Computed values

NbCo2Ni (P4/mmm), Zr substituting for Nb, 25% Zr / DFT (LDA) / electronic density of states near the Fermi level (within about 0.4 eV): 0.903 states/eV per atom / total spin moment per cell: 3.574 μB / largest on-site spin moment: 0.435 μB
Cd1 Pb3 Se5 Sn2 Te1 (Cmmm, No. 65) / DFT-r2SCAN (remark: doubtful: it includes the strain energy of another functional's geometry) / alloy formation enthalpy from the Cmmm parent compounds Pb3CdSn2Te6 and Pb3CdSn2Se6: 13.64 meV atom⁻¹
Hf1 Pt1 S1 Se3 (Pm, No. 6), freestanding sheet, 2-layer slab / DFT (LDA) (remark: doubtful) / electron effective mass m*: 0.49 mₑ
ordered Na0.75Li0.25Ge2N3 (Cm, No. 8) / DFT-PBEsol (remark: doubtful) / hole eff. mass (directional harmonic avg.): 2.635 mₑ
wurtzite BP (P63mc) / DFT-PBEsol / computed band-gap energy: 0.9 eV [lab value: BP (F-43m): band gap = 2.0 eV (300 K)]
Mg1 O4 Sn1 Zn1 (Imma, No. 74) / DFT-PBE / mean nearest-neighbour (NN) distance of magnesium for a coordination number of 6: 2.107 angstrom
ordered W0.5Mo0.5Se2 (Pmmn, No. 59), freestanding sheet, 2-layer slab / PET-OMAD-S+D3(BJ) (machine-learned potential) / cleavage energy Ecl: 0.9 J/m2
Cl2 Nb1 S2 (C2/m, No. 12), freestanding sheet, 2-layer slab / PBE+D3(BJ) / cleavage energy Ecl: 0.3 J/m2
C1 Ge5 Si6 (Pmm2, No. 25), B at the Si position (B_Si) (site 2 of 4), sublattice concentration 1/12 / rSCAN (remark: doubtful) / total spin moment per cell: 0.226 μB / largest on-site spin moment: 0.204 μB
GaAl2P3 (C222), Ge substituting for Al (site 1 of 3), 1 in 8 / r2SCAN+rVV10 / computed maximum gap around the Fermi energy: 1.521 eV / computed energy of the lowest unoccupied state relative to the highest occupied state: 0.000 eV
ordered Zr0.5Ti0.5O2 (Pmc21, No. 26), neutral vacant Ti site (Va_Ti), 24-atom supercell / DFT-PBEsol (remark: doubtful) / total spin moment per cell: 2 μB / largest on-site spin moment: 0.603 μB
SrCaSn (Pnma), Y substituting for Sr, 12.5% Y / DFT-r2SCAN / computed maximum gap around the Fermi energy: 0.273 eV / computed energy of the lowest unoccupied state relative to the highest occupied state: 0.000 eV